{"compound": "Ge2 Ti1 Zr1", "space_group": "Amm2", "system": "(001) plane strained biaxially by +2%", "method": "DFT (LDA)", "volume [Å³ per atom]": 16.8}
{"compound": "CuAu-type CuInSe2", "method": "DFT-r2SCAN", "lattice constant a [Å]": 4.126, "lattice constant c [Å]": 5.777, "density [g/cm³]": 5.678, "mean distance to the nearest neighbour [Å]": 2.474, "shortest distance from Se to its first shell of neighbours [Å]": 2.425, "longest distance from Se to its first shell of neighbours [Å]": 2.619, "lab value": "CuInSe2 (I-42d): density 5.75 g/cm³"}
{"compound": "Co1 F6 Hf1", "space_group": "Fm-3m", "method": "DFT (LDA)", "volume [Å³ per atom]": 15.3}
{"compound": "Al1 N3 Nb2", "space_group": "C2/m", "method": "DFT-PBEsol", "density of states within about 0.4 eV of the Fermi level [states/eV per atom]": 0.326}
{"compound": "VN", "space_group": "P63/mmc", "system": "-2% biaxial strain in the (0001) plane", "method": "DFT-PBEsol", "volume [Å³ per atom]": 8.2, "lab value": "unstrained VN (Fm-3m): volume 8.79 Å³/atom (diffraction)"}
{"compound": "Cd3 Se4 Zn1", "space_group": "P3m1", "method": "DFT-PBE", "electron effective mass [electron masses]": 0.07}
{"compound": "PbSi3C2Ge2", "space_group": "P3m1", "method": "revPBE+D3(BJ)", "density of states within about 0.2 eV of the Fermi level [states/eV per atom]": 0.133, "shear modulus (Hill average) [GPa]": 49.52, "Young's modulus (Hill average) [GPa]": 123.8, "elastic constant C11 [GPa]": 135.3, "elastic constant C12 [GPa]": 61.64, "elastic constant C13 [GPa]": 28.54}
{"compound": "Pt3 S1 Se3 Te2", "space_group": "P3m1", "method": "DFT-PBE", "remark": "doubtful: it includes the strain energy of another functional's geometry", "formation energy [eV per atom]": -0.29}
{"compound": "8H-SiC", "space_group": "P6_3mc", "system": "under biaxial strain of +1.5% in the (0001) plane, other dimensions fixed", "method": "Tersoff (force field)", "energy relative to the unstrained cell [meV/atom]": 8.564, "mean in-plane stress, positive in tension [GPa]": 8.541}
{"compound": "C1 N1 Nb1 Ta1", "space_group": "P3m1", "method": "PW91", "density of states within about 0.2 eV of the Fermi level [states/eV per atom]": 0.623}
{"compound": "Mo1 Nb1 S8 W2", "space_group": "P3m1", "system": "(0001) plane strained biaxially by -1.5%", "method": "GFN1-xTB (tight binding)", "remark": "doubtful: it relaxed to a cell whose proportions differ from the given one's by over 8%", "theoretical band gap [eV]": 0.00}
{"compound": "Ca1 Ge1 H1 Ni1", "space_group": "P4/nmm", "system": "(100) plane strained biaxially by +0.5%", "method": "DFT-r2SCAN", "density of states within about 0.2 eV of the Fermi level [states/eV per atom]": 0.333}